Calculated properties

NbRe4 [I4/mmm] was studied in HSE06, where its mean density of states in a window of roughly ±0.2 eV centred on EF equals 0.746 states/eV per atom.
MgAl2Se4 [P-42m, No. 111] was studied in r2SCAN, where its volume per atom equals 25 Å^3/atom.
Ru3Zn2Si [Cmmm, No. 65] (in the unit cell of Ru3Al2Si) was studied in PBEsol, where its mean density of states in a window of roughly ±0.2 eV centred on EF equals 0.988 states/eV per atom.
Within Stillinger-Weber (force field), CdHg4SSe4 [Imm2, No. 44] is found to have a bulk elastic modulus of 55 GPa.
Within r2SCAN, Ca2RuNi2 [Immm, No. 71] is found to have a formation energy from the elements of 0.0 eV/atom.
Within HSE06, VW [Amm2, No. 38] is found to have a calculated E_gap of 0.0 eV.
Ti2VC2Si [P3m1, No. 156] was studied in r2SCAN+SOC, where its formation energy from the elements equals -0.8 eV/atom.
Experiment gives CaMoO4 (I41/a) a volume of 12.99 Å³/atom (298 K, diffraction). CaMoO4 [P21/c] was studied in r2SCAN+D3(BJ)-ATM, where its volume per atom equals 33 Å^3/atom.
La2GaNiB2N2 [P-4m2, No. 115] was studied in SevenNet-0 (machine-learned potential), where its elastic modulus C44 equals 59.02 GPa, its Poisson's ratio from the Hill-averaged bulk and shear moduli equals 0.345, its polycrystalline longitudinal elastic wave velocity vl equals 5.766 km s⁻¹, its vt (polycrystal) equals 2.806 km s⁻¹ and its θD from the mean sound velocity equals 395.4 K.
Within HSE06, Ca2AgSi [Fm-3m, No. 225] is found to have a calculated E_gap of 0.0 eV.
Experiment gives unstrained NaYO2 (C2/c) a volume of 13.62 Å³/atom (diffraction). Within TM, NaYO2 [P63/mmc, No. 194] (+1% uniaxial strain parallel to [11-20]) is found to have a volume per atom of 14 Å^3/atom.
BSe [P63/mmc, No. 194] was studied in vdW-DF3-opt2, where its mean density of states in a window of roughly ±0.2 eV centred on EF equals 0.192 states/eV per atom and its mean carrier speed at the Fermi energy equals 10.44 10⁵ m/s.
Within r2SCAN+D3(BJ), CCl4 [I-42m] is found to have a formation energy from the elements of -0.3 eV/atom.
BSiPN4 [R3, No. 146] was studied in PBEsol, where its θD from the mean sound velocity equals 859.2 K.
In the lab, VO2 (low-temperature phase, P21/c) shows a highest zone-centre phonon of 710 cm⁻¹ (infrared-active, E perpendicular to a_m, infrared spectroscopy). Within PBEsol, rutile VO2 [P42/mnm, No. 136] (remark: without LO-TO splitting) is found to have a maximum zone-center phonon frequency (no LO-TO splitting) of 696 cm^-1.
Within HSE06, MgPb2ZnSe4 [P-42m, No. 111] is found to have a conduction-band effective mass of 0.30 m₀.
Within rev-vdW-DF2, MgIn2 [Cmmm, No. 65] is found to have a mean density of states in a window of roughly ±0.2 eV centred on EF of 0.407 states/eV per atom.
InPO4 [C2221, No. 20] was studied in SevenNet-0+D3(BJ) (machine-learned potential), where its θD from the mean sound velocity equals 211.4 K.
Experiment gives Ge0.8Si0.2 (hexagonal (lonsdaleite, 2H) random alloy, P63/mmc) a band gap of 0.57 eV (nanostructure, 4 K, photoluminescence). Within MN15-L, ordered Ge0.8Si0.2 [R3m, No. 160] is found to have a calculated minimum direct band gap of 1.028 eV.
Within HSE06, Ni3In [Pm-3m] is found to have a total magnetic moment per atom of 0.4 μB/atom.
RbCu3TeSe [P3m1, No. 156] was studied in r2SCAN, where its formation energy from the elements equals -0.4 eV/atom.
Within PET-OMAD-S (machine-learned potential), AgCd2TlSe4 [I-42m, No. 121] is found to have a formation energy from the elements of -0.3 eV/atom.
Within PBEsol+U, AgZnAlTe3 [Cm, No. 8] (remark: doubtful) is found to have a direction-averaged hole mass mh (harmonic mean) of 0.605 m₀.
InGa3P2As2 [P3m1] (at 1 GPa) was studied in GFN1-xTB (tight binding), where its volume per atom equals 23 Å^3/atom.
TaIr5 [Cmmm, No. 65] (+1.5% (001) biaxial strain) was studied in r2SCAN+rVV10+SOC, where its volume per atom equals 15 Å^3/atom.
Within PBEsol, KRb3Cl4F4 [Amm2, No. 38] is found to have a volume per atom of 24 Å^3/atom.
Within rVV10, HgSnSe [Cmme, No. 67] (-2% (001) biaxial strain) is found to have a calculated E_gap of 0.0 eV.
WMoRu5Cu [Amm2] was studied in SevenNet-0 (machine-learned potential) (remark: without LO-TO splitting), where its maximum zone-center phonon frequency (no LO-TO splitting) equals 227 cm^-1.
Within LDA, AgCu4Sn [F-43m, No. 216] is found to have a wavenumber of the lowest-lying optical phonon at the Brillouin zone centre (negative if imaginary) of 79.34 cm^-1.
Within PET-OMat-S (machine-learned potential), ScTe [P63/mmc, No. 194] (+1.6% (0001) biaxial strain) is found to have a wavenumber of the lowest-lying optical phonon at the Brillouin zone centre (negative if imaginary) of 71.66 cm^-1.
Within r2SCAN0, MgZn4Te3Se2 [P1] is found to have a calculated E_gap of 3.3 eV.
Mo3Cu [Immm, No. 71] was studied in r2SCAN, where its electrical resistivity at 300 K equals 25 μΩ·cm.